Computed values

Nb₂AsP in Imm2, uniaxial [010] strain of +1.5% / GGA-PBEsol / D(E) averaged from about 0.2 eV below to about 0.2 eV above E_F: 0.175 states/eV per atom / E_strained − E_unstrained: 2.268 meV/atom / σ (uniaxial, tension positive): 3.157 GPa
europium dihydride in Pnma, (001) biaxial strain, ε = +0.75% / GGA-PBEsol / largest local spin magnetic moment μ_spin: 6.581 μ_B / E_strained − E_unstrained: 0.275 meV/atom / average of the two in-plane principal stresses (tension taken as positive): 0.718 GPa
Zr₄Cr₃N₇ in C2/m / r²SCAN / net spin moment: 0.6 μB per atom
Cu6InAuS4 in R-3, -1.5% biaxial strain in the (10-10) plane / GGA-PBEsol (remark: doubtful: the cells may differ in a second way, such as a distortion that only some of them made, so their differences needn't come from the stated change) / E_strained − E_unstrained: 0.579 meV/atom / average of the two in-plane principal stresses (tension taken as positive): -0.451 GPa
MgSnO2 in Pmm2 / PBE+D3(BJ) / calculated energy band gap: 1.3 eV
Bi₂Se₂ICl in Pmn2₁ / PBE+D3(BJ) / conduction-band effective mass: 0.31 m0
BaHoCo₄O₇ in Cmc2₁ / PBE+U / a: 6.395 Å / cell parameter along the b axis: 10.99 Å / c lattice constant: 10.33 Å
1T-HfTe2 in P-3m1 / rev-vdW-DF2 / volume per atom: 30 Å³/atom
FeCo₂Ni in Pmm2 / GGA-PBEsol / mass density: 9.155 g cm⁻³ / nearest-neighbor distance averaged over all atoms: 2.444 Å / a: 2.449 Å / cell parameter along the b axis: 4.020 Å / c lattice constant: 4.281 Å / average distance from the Ni site to its 12 nearest neighbors: 2.461 Å
wurtzite gallium monophosphide / GGA-PBE / isotropic aggregate V_P: 5.994 km/s / aggregate shear-wave velocity V_S: 3.558 km/s / elastic Debye temperature θ_D: 426.2 K; vs lab value: GaP (F-43m): longitudinal speed of sound = 6.32 km/s (298 K), transverse speed of sound = 3.75 km/s, Debye temperature = 446 K (300 K)
tantalum monoarsenide in P6̄m2, (0001) biaxial strain, ε = +1.5% / GGA-PBE / a: 3.468 Å / c lattice constant: 3.445 Å / mass density: 11.84 g cm⁻³ / nearest-neighbor distance averaged over all atoms: 2.641 Å / shortest Ta–neighbor distance in the first coordination shell: 2.641 Å / maximum first-shell bond length around tantalum: 2.641 Å
Bi2Te2S, sheet / HSE / CBM depth below vacuum: 4.4 eV
SnSi₂Ge₃ in Imm2, +1% [001] uniaxial strain, lateral dimensions fixed / r²SCAN / nearest-neighbor distance averaged over all atoms: 2.440 Å / shortest Sn–neighbor distance in the first coordination shell: 2.605 Å / maximum first-shell bond length around tin: 2.653 Å
VTa₂C₃ in P3̄m1, keeping the HfTa₂C₃ lattice / GGA-PBEsol / D(E) averaged from about 0.4 eV below to about 0.4 eV above E_F: 0.453 states/eV per atom
lutetium orthoniobate in P4̄m2 / HSE03 / calculated minimum direct band gap: 3.247 eV
alpha-PbO2-type tin(IV) oxide, (010)-plane biaxial strain: +2%, cell clamped out of plane / HSE06@PBE / calculated minimum direct band gap: 2.511 eV; vs lab value: SnO2 (Pbcn): band gap = 3.74 eV (film, optical transmission)